Simulation summary

1. InZnZr (No. 194): LDA volume 18.2 Å³ per atom
2. chalcopyrite TlCuTe2, -1.5% biaxial strain parallel to (001): PET-MAD-S 1.6 (machine-learned potential) minimum optical phonon frequency ω_min at the Γ point (imaginary modes negative) 41.74 1/cm
3. Ba4SeTe3 (Cmmm), on the lattice of Pb4SeTe3: HSE06 calculated E_g (direct) 1.628 eV
4. NbBaP2O8 (No. 12): r2SCAN+rVV10 volume 14.3 Å³ per atom
5. AlCo2Mn (No. 225): PBEsol (remark: without LO-TO splitting) highest Γ-point phonon frequency 360 1/cm
6. Al2Sr (No. 141): HSE06 volume 27.4 Å³ per atom
7. AlGa2Te3 (No. 12), ε_[010] = +2.4%, uniaxial: r2SCAN+D3(BJ) strain-induced change in total energy 3.442 meV per atom, σ_uniaxial (tensile > 0) 1.460 GPa
8. GaNiPdBa (No. 160): r2SCAN phonon-limited in-plane resistivity ρ_ab at 300 K 20.47 uOhm cm, phonon-induced electrical resistivity in the c direction at 300 K 136.3 uOhm cm, electron-phonon coupling constant λ 0.521, electronic MFP λ_e (T = 300 K) 5.739 nm
9. CdTi2 (No. 139): HISS+SOC calculated band gap 0.00 eV
10. BaSeBr (No. 71): SevenNet-0 (machine-learned potential) bulk elastic modulus 22 GPa
11. NaSnSb (R3m): vdW-DF2 (remark: doubtful: it relaxed to a cell whose proportions differ from the given one's by over 8%) volume 35.5 Å³ per atom
12. monoclinic HfO2 (No. 14), pressurized to 6 GPa: r2SCAN (remark: without LO-TO splitting) highest Γ-point phonon frequency 794 1/cm [expt.: HfO2 (P21/c) at ambient pressure: highest zone-centre phonon = 773 cm⁻¹ (Raman scattering)]
13. NaCl-type BaTe, pressurized to 0.5 GPa: GW (G₀W₀@PBE) calculated band gap 2.44 eV
14. ZnCd2MgSO3 (No. 6), ε_[010] = +1.6%, uniaxial: PBEsol volume 15.7 Å³ per atom
15. K4Na3LiS2Se2 (Fmm2): PBEsol formation enthalpy -1.11 eV/atom
16. In3SbTe2 (No. 71), pressurized to 0.5 GPa: r2SCAN maximum first-shell In–neighbour separation r_max 3.129 Å, relative volume change -0.977 %